{"formula": "ZrMnCu₂S₄", "sg": "Fmm2", "case": "neutral Cu antisite on the Zr site, supercell size: 32 atoms", "xc": "HSE", "computed energy separation between the highest filled and lowest empty states [eV]": 0.000}
{"formula": "Zr3NbPd2", "sg": "P4/mmm", "xc": "PET-OMat-S (machine-learned potential)", "Hill shear modulus [GPa]": 30.30, "polycrystalline Young's modulus (Hill) [GPa]": 84.13, "elastic tensor component C11 [GPa]": 149.6, "elastic tensor component C12 [GPa]": 127.5, "elastic tensor component C13 [GPa]": 106.3, "elastic tensor component C33 [GPa]": 151.9}
{"formula": "KCl2", "sg": "C2/m", "case": "(010) surface, 8.6 Å film", "xc": "GGA-PBEsol", "surface formation energy [J/m^2]": 0.29}
{"formula": "CoScP", "sg": "Pnma", "case": "neutral vacant Sc site, supercell size: 24 atoms", "xc": "GGA-PBEsol", "mean density of states in a window of roughly ±0.4 eV centred on EF [states/eV per atom]": 0.707}
{"formula": "Al7P3As4", "sg": "R3m", "xc": "HSE", "computed largest Eg near the Fermi energy [eV]": 2.062, "computed energy separation between the highest filled and lowest empty states [eV]": 2.062}
{"formula": "CoSr₂TeO₆", "sg": "P2₁/c", "case": "Sb at the Co position, 1 of 4 replaced", "xc": "r2SCAN+rVV10", "total spin moment per cell [μB]": 8, "largest on-site spin moment [μB]": 2.496}
{"formula": "AlZn₃Ca₂", "sg": "Cm", "case": "(010) surface, film thickness 8.9 Å", "xc": "GGA-PBEsol", "mean density of states in a window of roughly ±0.2 eV centred on EF [states/eV per atom]": 0.634}
{"formula": "4H-tin(IV) sulfide", "xc": "LAK", "computed largest Eg near the Fermi energy [eV]": 1.946, "computed energy separation between the highest filled and lowest empty states [eV]": 1.946, "expt.": "band gap = 2.22 eV (4-layer polytype, optical absorption)"}
{"formula": "TeSe₂", "sg": "C2", "case": "isolated sheet, 2-layer stack", "xc": "DFT-LDA", "electron effective mass [m0]": 0.56}
{"formula": "rock-salt lead(II) selenide", "case": "Ca at the Pb position, 1 of 16 replaced", "xc": "GGA-PBEsol", "substitution energy [eV]": -2.89}
{"formula": "AgCo₃", "sg": "Pmmn", "xc": "r²SCAN", "polycrystalline longitudinal sound velocity [km/s]": 4.570, "polycrystalline shear wave velocity [km/s]": 2.260, "Debye temperature from elastic wave velocities [K]": 324.7}
{"formula": "In₃Sr₉O₂", "sg": "P3̄m1", "xc": "rev-vdW-DF2", "mean density of states in a window of roughly ±0.4 eV centred on EF [states/eV per atom]": 0.814}
{"formula": "Sn₆Cu₄AuCo", "sg": "C2/m", "xc": "GGA-PBEsol", "B0 [GPa]": 102}
{"formula": "Rh4Ni3Ge", "sg": "I4/mmm", "case": "(100) surface, 3.8 Å film", "xc": "PBEsol+DMFT", "largest screened d-shell local moment in the paramagnetic phase [μB]": 0.506, "maximum equal-time d-shell moment [μB]": 1.252, "m*/m_band": 1.873}
{"formula": "Zn₂HgSSe₂", "sg": "Imm2", "case": "(010) surface, film thickness 8.1 Å", "xc": "HISS", "computed Eg [eV]": 2.25}
{"formula": "Ta4Nb4AsP7", "sg": "Cm", "xc": "HSE", "mean density of states in a window of roughly ±0.4 eV centred on EF [states/eV per atom]": 0.130}
{"formula": "Pb2CdSnTe4", "sg": "R3m", "case": "(11-20) surface, 6.7 Å film", "xc": "HISS", "computed min. direct gap [eV]": 0.790}
{"formula": "AlCoIrTa", "sg": "P4mm", "case": "Ti at the Ta position, 1 of 8 replaced", "xc": "GGA-PBEsol", "mean density of states in a window of roughly ±0.4 eV centred on EF [states/eV per atom]": 0.657}
{"formula": "ordered Hf₀.₅Zr₀.₅TiAs", "sg": "I4mm", "case": "neutral vacant Hf site, supercell size: 30 atoms", "xc": "r2SCAN+SOC", "mean density of states in a window of roughly ±0.4 eV centred on EF [states/eV per atom]": 0.644}
{"formula": "AlZn₂CaSi", "case": "thin film exposing the (100) face, thickness ≈ 12 Å, indexed as {100} in the underlying tetragonal cell, Ba substituted for the outermost Ca", "xc": "HSE", "computed Eg [eV]": 0.00}
{"formula": "3C-aluminium nitride", "case": "Mo at the Al position, 1 of 16 replaced", "xc": "DD-RSH-CAM", "remark": "doubtful: the moment doesn't fit the electron count, so bands are partly filled on this k-mesh", "computed largest Eg near the Fermi energy [eV]": 2.734, "computed energy separation between the highest filled and lowest empty states [eV]": 0.000, "total spin moment per cell [μB]": 2.25, "largest on-site spin moment [μB]": 1.912, "expt.": "undoped AlN (zincblende, F-43m): band gap = 5.34 eV"}
{"formula": "ordered Mg₀.₇₅Zn₀.₂₅MoO₄", "sg": "C2", "xc": "HSE", "V/N [Å³/atom]": 10.9}
{"formula": "In₄GeS₃", "sg": "Pmmn", "case": "(001) surface, film thickness 8.5 Å", "xc": "r2SCAN+rVV10", "surface formation energy [J/m^2]": 0.45}
{"formula": "SnSbTe₃", "sg": "P2₁/m", "case": "Si at the Sb position, 1 of 8 replaced", "xc": "r²SCAN", "remark": "doubtful: it includes the strain energy of another functional's geometry", "substitution energy [eV]": 0.71}